Calculated properties

| Formula | Symmetry | Case | Method | Volume per atom [Å3/atom] | lab value |
|---|---|---|---|---|---|
| V2CrCSb | Cmcm | - | PBE | 13.5 | - |
| LaTaP2Cl2 | R-3m | at 6 GPa | PBE | 21.1 | - |
| Mn2Ta2O7 | #227 | moments aligned ferromagnetically | PBEsol+U | 12.2 | - |
| Ga2AlN3 | #156 | (0001) plane strained biaxially by -1.5% | PBEsol | 10.8 | - |
| InGaAs2 | P3m1 | - | PBEsol | 25.4 | - |
| SnHfO4 | #216 | - | PET-MAD-S 1.6 (machine-learned potential) | 29.3 | - |
| SnSiO4 | #5 | - | PBE | 18.6 | - |
| Ba3SrTa2O9 | #164 | (11-20) plane strained biaxially by +2% | PBEsol | 15.9 | unstrained Ba3SrTa2O9 (P63/mmc): volume 16.34 Å³/atom (diffraction) |
| CrN | I4/mmm | at 2.5 GPa | MACE-MPA-0 (machine-learned potential) | 8.5 | CrN (Fm-3m) at ambient pressure: volume 8.92 Å³/atom (diffraction) |
| AlGaP2 | #156 | - | GFN1-xTB (tight binding) | 22.0 | - |
| Zn2SeO | #156 | - | r2SCAN | 16.9 | - |
| BiTaO4 | #36 | +0.75% strain applied along the [100] axis | PBE | 14.6 | unstrained BiTaO4 (Pnna): volume 13.72 Å³/atom (diffraction) |